First-principles data

At the MACE-MPA-0 (machine-learned potential) level, trigonal MgCdSSe (space group P3m1) (2 GPa) shows a volume per atom of 25.7 A^3/atom.

At the r2SCAN+D3(BJ) level, monoclinic Bi<sub>2</sub>Te<sub>5</sub> (space group C2/m) shows a volume per atom of 35.6 A^3/atom.

At the r2SCAN level, monoclinic InAl<sub>2</sub>As<sub>2</sub>P (space group Cm) shows a volume per atom of 23.8 A^3/atom.

According to r2SCAN, tetragonal Y<sub>2</sub>Hf<sub>2</sub>RuIr<sub>3</sub> (space group I4mm) has a volume per atom of 18.6 A^3/atom.

At the r2SCAN level, Ag2HgGeSe2Te2 (space group Fmm2) shows a volume per atom of 29.4 A^3/atom.

According to PBEsol, monoclinic InGa<sub>2</sub>BSb<sub>3</sub>P (space group Cm) has a volume per atom of 24.9 A^3/atom.

At the r2SCAN level, monoclinic CsLiAgCl<sub>2</sub>I (space group P2<sub>1</sub>) shows a volume per atom of 32.8 A^3/atom.

At the LDA level, orthorhombic V<sub>4</sub>TeSe (space group Imma) shows a volume per atom of 16.7 A^3/atom.

At the r2SCAN level, tetragonal Mg<sub>4</sub>CuSi (space group I422) shows a volume per atom of 18.4 A^3/atom.

At the r2SCAN level, tetragonal HgZnTe<sub>2</sub> (space group P-4m2) ((001) in-plane biaxial strain of +3%) shows a volume per atom of 32.5 A^3/atom.

At the HSE06 level, tetragonal HfZr<sub>3</sub>Cu<sub>2</sub> (space group P4mm) shows a volume per atom of 19.4 A^3/atom.

At the HSE06 level, orthorhombic ZrTi<sub>2</sub>GeO<sub>8</sub> (space group Cmmm) shows a volume per atom of 10.7 A^3/atom.

At the LDA level, PtAlSn (space group F-43m) shows a volume per atom of 19.1 A^3/atom.

At the PET-OMAD-S+D3(BJ) (machine-learned potential) level, trigonal cadmium monosulfide (CdS) (space group P3<sub>2</sub>21) (remark: doubtful) shows a volume per atom of 19.0 A^3/atom. In the lab, CdS (F-43m) shows a volume of 24.81 Å³/atom (diffraction).

According to LDA, hexagonal YPd<sub>2</sub>Al (space group P6<sub>3</sub>/mmc) (12 GPa) has a volume per atom of 16.4 A^3/atom.

According to r2SCAN, trigonal Ga<sub>5</sub>Al<sub>3</sub>N<sub>7</sub>As (space group P3m1) has a volume per atom of 12.2 A^3/atom.

At the HSE06 level, rhombohedral V<sub>5</sub>Mo<sub>2</sub> (space group R-3m) shows a volume per atom of 13.7 A^3/atom.

At the HSE06 level, Zn8SeTe7 (space group P3m1) (-2% biaxial strain in the (10-10) plane) shows a volume per atom of 27.6 A^3/atom.

According to r2SCAN, orthorhombic BaSrZn<sub>4</sub>In<sub>2</sub>Ga<sub>2</sub> (space group Amm2) has a volume per atom of 23.0 A^3/atom.

At the Stillinger-Weber (force field) level, rhombohedral Cd<sub>5</sub>S<sub>2</sub>SeTe<sub>2</sub> (space group R3m) shows a volume per atom of 28.8 A^3/atom.

According to PBEsol, rhombohedral molybdenum triboride (MoB<sub>3</sub>) (space group R-3m) ((0001) in-plane biaxial strain of +0.8%) has a volume per atom of 9.1 A^3/atom.

According to HSE06, Mg2Cd2ZnS5 (space group Cm) has a volume per atom of 23.2 A^3/atom.

According to optB86b-vdW, cubic Fe<sub>3</sub>In (space group Pm-3m) has a volume per atom of 13.5 A^3/atom.

According to mBEEF, tetragonal PdFeOTe (space group P4/nmm) (3 GPa) (remark: doubtful: it relaxed to a cell whose proportions differ from the given one's by over 8%) has a volume per atom of 16.5 A^3/atom.